First-principles data

- Ti3O [#149], +2% (0001) biaxial strain: CHGNet 0.3.0 (machine-learned potential) volume 13.9 Å³ per atom [measured: unstrained Ti3O (P-31c): volume = 13.72 Å³/atom (diffraction)]
- MoTe2, sheet: DFT-PBE (remark: doubtful) density of states within about 0.2 eV of the Fermi level 0.194 states/eV per atom
- PbTiO3 [P4mm], +3.6% biaxial strain in the (100) plane, other dimensions held: DFT-HSE06 theoretical band gap 2.87 eV
- Cr2Tl [#139]: DFT (LDA) density of states within about 0.2 eV of the Fermi level 0.914 states/eV per atom, mean Fermi velocity 3.088 10⁵ m/s